Formula	Symmetry	System	Method	Remark	Highest phonon wavenumber at q = 0 (without LO–TO splitting) [cm^-1]	experiment
As3SbY4	Cmmm	-	PET-OMat-S (machine-learned potential)	without LO-TO splitting	201	-
As2BeIn2P2Sn	C2	-	DFT (PBEsol)	without LO-TO splitting	541	-
GeLuS	P4/nmm	-	DFT (r2SCAN)	without LO-TO splitting	283	-
HfNa2O6W	R-3	-	DFT (r2SCAN)	without LO-TO splitting	939	-
zinc hexafluorozirconate	R-3	-	DFT (PBEsol)	without LO-TO splitting	652	-
In4IrLa2Pd	Amm2	-	hybrid DFT (HSE06)	without LO-TO splitting	154	-
HfSe4Si	I4_1/amd	-	r2SCAN+D3(BJ)	without LO-TO splitting	479	-
MgPbSSe	I4_1md	-	DFT (PBEsol)	without LO-TO splitting	284	-
GeNZr2	P6_3/mmc	-	PET-OMat-S (machine-learned potential)	without LO-TO splitting	485	-
CrRh	P4/mmm	-	hybrid DFT (HSE06)	without LO-TO splitting	212	-
Ce2N2Se	P-3m1	-3% biaxial strain in the (0001) plane	hybrid DFT (HSE06)	without LO-TO splitting	475	-
AlPtSi	P4/nmm	-	DFT (PBEsol)	without LO-TO splitting	342	-
Tl2Ga2Se3Te	R3m	-	r2SCAN+D3(BJ)	without LO-TO splitting	285	-
O4Rb4Rh	C2/m	-	DFT (PBEsol)	without LO-TO splitting	643	-
CdCu2S2Se2Sn	Fmm2	-	DFT (r2SCAN)	without LO-TO splitting	315	-
O3PtSr	P6_3mc	-	hybrid DFT (HSE06)	without LO-TO splitting	673	-
C4Si3Zr	P-4m2	-	DFT (PBEsol)	without LO-TO splitting	829	-
C3NbVW	Imm2	-	PET-OMat-S (machine-learned potential)	without LO-TO splitting	652	-
Au2Pt	C2/m	-	DFT (r2SCAN)	without LO-TO splitting	159	-
galena (lead sulfide)	-	+1.5% uniaxial deformation along [110]	rVV10	without LO-TO splitting	62	unstrained PbS (Fm-3m): highest zone-centre phonon = 65 cm⁻¹ (at 300 K)
CNSn2Zr4	P-3m1	-	hybrid DFT (HSE06)	without LO-TO splitting	586	-
CuAuAgIn	I-4m2	on the lattice of PdAuAgIn	DFT (r2SCAN)	without LO-TO splitting	146	-
tetragonal yttrium dicarbide	I4/mmm	+2% uniaxial deformation along [110]	hybrid DFT (HSE06)	without LO-TO splitting	1723	-
dicobalt boride	I4/mcm	-	CHGNet 0.3.0 (machine-learned potential)	without LO-TO splitting	411	-